Computed values

Task: estimate the HSE06 result for Nb5 Ni1 (space group P4/mmm).
Answer: calculated band gap 0.00 eV

Q: What does LDA give for Ag1 In1 Mg1 Sn1 (space group P3m1)?
A: The calculated band gap is 0.00 eV.

Q: What does rVV10 give for RuO4 (space group I-42m) (at 1.5 GPa)?
A: The calculated band gap is 1.98 eV.

Task: estimate the HSE06 result for As1 La1 Rh1 (space group I4_1md) ((001)-plane biaxial strain: -1.5%).
Answer: calculated band gap 0.00 eV

As measured, CdS (F-43m) has a band gap of 2.42 eV (sphalerite, 298 K).
Task: estimate the HSE06 result for zinc-blende CdS (space group F-43m).
Answer: calculated band gap 2.11 eV

As measured, unstrained Ag3PS4 (Pmn21) has a band gap of 2.43 eV (powder, diffuse reflectance).
Q: What does HISS give for Ag3PS4 (space group Pmn21) (-0.5% biaxial strain in the (100) plane)?
A: The calculated band gap is 2.86 eV.

Task: estimate the rMS-RPBEl result for Cu1 Ti1 Y1 (space group P4/nmm) (with the lattice vectors of YScCu).
Answer: calculated band gap 0.00 eV

Task: estimate the DD-r²SCANH result for C2 Si1 Ti1 (space group P6_3mc) ((10-10)-plane biaxial strain: -3%).
Answer: calculated band gap 1.53 eV

In the lab, Ba1 S3 (P-421m) shows a band gap of 2.51 eV (nanostructure, diffuse reflectance).
Task: estimate the HSE06 result for Ba1 S3 (space group P-42_1m) (with the lattice vectors of BaSe3).
Answer: calculated band gap 2.37 eV

Q: What does SCAN+rVV10 give for Al3 As1 P2 (space group P-4m2)?
A: The calculated band gap is 1.60 eV.

Task: estimate the HSE06 result for Ag1 Sc1 Ta1 (space group P4/nmm).
Answer: calculated band gap 0.00 eV

Q: What does PBEsol+DMFT give for MoVS2Se2 (space group P3m1) (at 1 GPa)?
A: The calculated band gap is 0.00 eV.

Experimentally, HfS2 (P-3m1) has a band gap of 2.0 eV (indirect).
Task: estimate the HSE06+D3(BJ) result for 1T-HfS2 (space group P-3m1).
Answer: calculated band gap 1.84 eV

Task: estimate the PBEsol result for Mg1 O2 V1 (space group C2/m) (uniaxial ε_[100] = +2%, ε⊥ = 0) (remark: doubtful: the gap is so narrow that the bands may be crossed or inverted).
Answer: calculated band gap 0.06 eV

Q: What does r²SCANh give for F1 Mg1 O2 Sb1 (space group P2_1/m) (ε_[001] = -1%, uniaxial)?
A: The calculated band gap is 4.39 eV.

Task: estimate the M05 result for ordered MgS0.5Se0.5 (space group P-4m2) (biaxially strained by +1.5% in the (100) plane, cell otherwise fixed).
Answer: calculated band gap 5.13 eV

Task: estimate the AM05+SOC result for C1 Ge4 Si1 (space group P3m1) (under 3 GPa).
Answer: calculated band gap 0.00 eV

Task: estimate the N12-SX result for Fe1 O1 Pd1 Te1 (space group P4/nmm).
Answer: calculated band gap 0.00 eV

Task: estimate the r²SCAN+rVV10 result for Mn5Al3 (space group Im-3m).
Answer: calculated band gap 0.00 eV

Task: estimate the HSE06 result for Ag2 Ni3 Zn1 (space group P4/mmm) (remark: doubtful: it relaxed to a cell whose proportions differ from the given one's by over 8%).
Answer: calculated band gap 0.00 eV

Q: What does MGGAC give for Rb3TeH (space group Pm-3m)?
A: The calculated band gap is 3.78 eV.

Q: What does HSE06 give for Y3LiCu2 (space group P4/mmm)?
A: The calculated band gap is 0.00 eV.

Task: estimate the HSE06 result for Ca2 Ge1 O4 (space group Fddd).
Answer: calculated band gap 5.40 eV

Task: estimate the HSEsol result for Hf1 Pt10 Ta1 (space group C2/m).
Answer: calculated band gap 0.00 eV